{"formula": "LaVO2S", "sg": "No. 123", "xc": "SevenNet-l3i5 (machine-learned potential)", "mean atomic volume [Å³ per atom]": 15.0}
{"formula": "Y2FeAlO6", "sg": "No. 225", "case": "under 10 GPa", "xc": "SevenNet-l3i5 (machine-learned potential)", "mean atomic volume [Å³ per atom]": 10.4}
{"formula": "FeSi-type PtAl", "xc": "PET-OMat-S (machine-learned potential)", "mean atomic volume [Å³ per atom]": 14.8}
{"formula": "Mg4SnGeSi2N8", "sg": "No. 1", "case": "+1.5% [100] uniaxial strain", "xc": "PET-OMAD-S (machine-learned potential)", "mean atomic volume [Å³ per atom]": 11.8}
{"formula": "ordered Hg0.25Zn0.75Se", "sg": "No. 156", "xc": "DFT-r2SCAN", "mean atomic volume [Å³ per atom]": 24.3}
{"formula": "β-elemental tin", "sg": "No. 141", "case": "under 2 GPa", "xc": "GFN1-xTB (tight binding)", "mean atomic volume [Å³ per atom]": 21.9, "experiment": "Sn (I41/amd) at ambient pressure: volume 27.06 Å³/atom (298 K, diffraction)"}
{"formula": "RhIrNiAl", "sg": "No. 160", "xc": "optB88-vdW", "mean atomic volume [Å³ per atom]": 13.7}
{"formula": "Th3Si2", "sg": "No. 127", "case": "-2% isotropic strain within the (100) plane", "xc": "DFT-r2SCAN", "mean atomic volume [Å³ per atom]": 25.1, "experiment": "unstrained Th3Si2 (P4/mbm): volume 25.50 Å³/atom (diffraction)"}
{"formula": "orthorhombic LaScO3", "sg": "Pnma", "case": "+1.5% uniaxial strain along [100]", "xc": "MACE-MPA-0 (machine-learned potential)", "mean atomic volume [Å³ per atom]": 13.6, "experiment": "unstrained LaScO3 (Pnma): volume 13.31 Å³/atom (diffraction)"}
{"formula": "Zr4Al3C6", "sg": "No. 194", "case": "-1.5% [0001] uniaxial strain", "xc": "MACE-MPA-0 (machine-learned potential)", "mean atomic volume [Å³ per atom]": 12.3}
{"formula": "CdY2S4 thiospinel", "xc": "SCAN", "mean atomic volume [Å³ per atom]": 25.3}
{"formula": "Zr2TaNbN4", "sg": "No. 187", "xc": "PET-OMat-S (machine-learned potential)", "mean atomic volume [Å³ per atom]": 11.4}
{"formula": "PdCr2RuP4", "sg": "P-3m1", "case": "-1.2% biaxial strain in the (0001) plane", "xc": "DFT-PBE", "mean atomic volume [Å³ per atom]": 13.6}
{"formula": "IrAl2", "sg": "No. 139", "xc": "r2SCAN+rVV10", "mean atomic volume [Å³ per atom]": 14.1}
{"formula": "LaBiAl2O6", "sg": "No. 132", "case": "+1.5% [100] uniaxial strain", "xc": "DFT-PBEsol", "mean atomic volume [Å³ per atom]": 10.8}
{"formula": "Fe7Co", "sg": "No. 229", "case": "+1.2% isotropic strain within the (001) plane", "xc": "PET-OMat-S (machine-learned potential)", "mean atomic volume [Å³ per atom]": 11.6}